Al₄C₇Sc₂Zr₂ (space group P3̄m1, trigonal) by r²SCAN => theoretical electronic band gap 0.00 eV
Cs₂InRhSe₂Te₂ (space group P3̄m1, trigonal) by HSE => theoretical electronic band gap 1.08 eV
GaLa₄N₅ (space group Cmc2₁, orthorhombic) by HSE => theoretical electronic band gap 2.00 eV
La₂MoO₁₂Sb₂W (space group P2₁, monoclinic) by r²SCAN => theoretical electronic band gap 2.97 eV
AsGe₂P₃Zn₂ (space group C2, monoclinic) by HSE => theoretical electronic band gap 1.79 eV
Cd2OSe (space group I-42d) by HSE => theoretical electronic band gap 0.84 eV
Pd15S2 (space group R-3) by r²SCAN => theoretical electronic band gap 0.00 eV
PtSbTe (space group P2₁3, cubic) by r²SCAN => theoretical electronic band gap 0.00 eV
N₂YZr (space group R3̄m, rhombohedral) by r²SCAN => theoretical electronic band gap 0.00 eV
SbThZr (space group P4/nmm, tetragonal) by r²SCAN => theoretical electronic band gap 0.00 eV
BiKMg (space group P4/nmm, tetragonal) by HSE => theoretical electronic band gap 0.98 eV; vs observed: band gap 0.02 eV (single crystal, 5.2 K, scanning tunnelling spectroscopy)
LaN₂Y (space group P4/nmm, tetragonal) by HSE => theoretical electronic band gap 0.62 eV
CuN₈Na₇O₈Si₈ (space group P1, triclinic) by HSE => theoretical electronic band gap 4.22 eV
BiO₆₄W₁₆Zr₇ (space group R3, rhombohedral) by HSE => theoretical electronic band gap 2.00 eV
Bi₂LiNaSe₄ (space group R3̄m, rhombohedral) by HSE => theoretical electronic band gap 1.63 eV
CuO₆PdV (space group P2₁/m, monoclinic) by r²SCAN => theoretical electronic band gap 0.34 eV